Calculated properties

an optimally tuned hybrid with spin-orbit coupling predicts that Sn2ZrO6 [P-31m, #162] has a calculated VBM–CBM gap of 5.7 eV.
In the lab, Ga5Pd (I4/mcm) shows a band gap of 0 eV (a metal, no gap). r²SCAN predicts that Ga5Pd [I4/mcm, #140] has a calculated VBM–CBM gap of 0.0 eV.
G0W0 with spin-orbit coupling gives BeHg4Se5 [I-4, #82] a calculated VBM–CBM gap of 0.4 eV.
HSE06 gives Ag2BaSiTe4 [I222, #23] a calculated VBM–CBM gap of 0.4 eV.
r²SCAN predicts that Al2Ti5C2N [R-3m, #166] has a calculated VBM–CBM gap of 0.0 eV.
r²SCAN gives U2CoAl4Ge2 [I4/mmm] a calculated VBM–CBM gap of 0.0 eV.
r²SCAN predicts that MoVAlO7 [Pnma, #62] has a calculated VBM–CBM gap of 2.6 eV.
DD-RSH-CAM with spin-orbit coupling gives GaSe2 [P-1, #2] a calculated VBM–CBM gap of 1.8 eV.
GGA-PBEsol gives VTa2B4 [Immm, #71] a calculated VBM–CBM gap of 0.0 eV.
r²SCAN predicts that Sn16Be15CP32 [P-4, #81] has a calculated VBM–CBM gap of 0.0 eV.
G0W0 with spin-orbit coupling gives TiPbO4 [P4/n, #85] a calculated VBM–CBM gap of 3.1 eV.
HSE06 predicts that BaCrTeO6 [C2] has a calculated VBM–CBM gap of 2.9 eV.
HSE06+D3 predicts that In4CdAs4Se [R3m, #160] has a calculated VBM–CBM gap of 0.6 eV.
Measurements on Ti2O3 (corundum, R-3c) find a band gap of 0.1 eV (earlier experiment). HSE06 gives Th2S3-type Ti2O3 a calculated VBM–CBM gap of 0.9 eV.
HSE06 predicts that Sc2Sr2O5 [Ima2, #46] has a calculated VBM–CBM gap of 4.7 eV.
r²SCAN gives Dy4Ti3SnO14 [R-3m] (remark: 4f levels left out) a calculated VBM–CBM gap of 3.5 eV.
When Cd4SiS6 (Cc) is measured, the band gap is 2.75 eV (monoclinic). HSE06 gives Cd4SiS6 [Cc, #9] a calculated VBM–CBM gap of 2.6 eV.
DD-r2SCANH predicts that C4S2F12 [P2_1/c, #14] has a calculated VBM–CBM gap of 8.6 eV.
HSE06 predicts that ordered ZnTe0.25S0.75 [P-43m, #215] has a calculated VBM–CBM gap of 2.3 eV.
HSE06 predicts that CaSr2P4 [Fdd2, #43] has a calculated VBM–CBM gap of 1.5 eV.
As measured, TaZn2N3 (alloy, P63mc) has a band gap of 2.4 eV (film, UV-Vis absorption). HSE06 predicts that TaZn2N3 [Cmc2_1, #36] (ISPIN = 1) has a calculated VBM–CBM gap of 3.4 eV.
r²SCAN predicts that SrMgO2 [P4/mmm] has a calculated VBM–CBM gap of 2.6 eV.
HSE06 gives GaFe2LaCa2O8 [Pmc2_1, #26] a calculated VBM–CBM gap of 3.6 eV.
evGW0 gives Cs2SiS3 [C2/m, #12] a calculated VBM–CBM gap of 5.5 eV.
DD-r2SCANH with spin-orbit coupling predicts that Ba3ZnNb2O9 [Cmmm] has a calculated VBM–CBM gap of 3.9 eV.
In the lab, HfS2 (P-3m1) shows a band gap of 2.01 eV (CdI2-type layered hexagonal, single crystal, 300 K, optical absorption). DD-RSH-CAM with spin-orbit coupling predicts that 1T-HfS2 has a calculated VBM–CBM gap of 2.1 eV.
an optimally tuned hybrid with spin-orbit coupling predicts that alpha-Ga4GeO8 has a calculated VBM–CBM gap of 5.3 eV.
HSE06 predicts that Nb4Ta3Ag8SbO24 [I4/mmm, #139] has a calculated VBM–CBM gap of 2.8 eV.
r2SCAN0 gives Hf4MgCa23O32 [Cmmm, #65] a calculated VBM–CBM gap of 7.0 eV.
HSE06 predicts that GdSbI6 [R3, #146] has a calculated VBM–CBM gap of 3.2 eV.
DD-RSH-CAM with spin-orbit coupling gives ilmenite-type CdGeO3 a calculated VBM–CBM gap of 4.3 eV.
r²SCAN predicts that GaNiLa2 [P2_1/m, #11] has a calculated VBM–CBM gap of 0.0 eV.